Computed values

Compound; Symmetry; Theory; Remark; Result; experiment
cubic cesium silver indium chloride; -; MACE-MPA-0 (machine-learned potential); -; atomic volume 30.6 Å³ per atom; volume = 28.68 Å³/atom (213 K, diffraction)
BeZnSe₂; R3̄m; r2SCAN meta-GGA; without LO-TO splitting; highest phonon wavenumber at q = 0 (without LO–TO splitting) 357 cm-1; -